Simulation summary

SnHfO3 (space group R-3, No. 148) by r²SCAN => cell volume per atom 18 A^3/atom
CuZn (space group P-6m2) by r²SCAN+rVV10 => cell volume per atom 12 A^3/atom; vs measured: CuZn (Pm-3m): volume = 12.77 Å³/atom (diffraction)
YThB5 (space group P21/c) by r²SCAN => cell volume per atom 13 A^3/atom
Na4ZnP2 (space group R-3m) by r²SCAN+rVV10 => cell volume per atom 25 A^3/atom
SiC (space group Pbca, No. 61) by r²SCAN => cell volume per atom 11 A^3/atom; vs measured: SiC (R3m): volume = 10.35 Å³/atom (diffraction)
Mn2CaN2 (space group P-3m1, No. 164) by r²SCAN => cell volume per atom 13 A^3/atom
Cs2Te2Se (space group Cc) by PBEsol => cell volume per atom 40 A^3/atom
ZnGa (space group I41md) by r²SCAN => cell volume per atom 16 A^3/atom
NbTiGdCaO7 (space group Imma, No. 74) by r²SCAN => cell volume per atom 12 A^3/atom
BeYB (space group P-6m2, No. 187) by r²SCAN => cell volume per atom 14 A^3/atom
SnSbTe (space group P3m1, No. 156) by r²SCAN+rVV10 => cell volume per atom 32 A^3/atom
HfOS (space group P63mc, No. 186) by r²SCAN+rVV10 => cell volume per atom 16 A^3/atom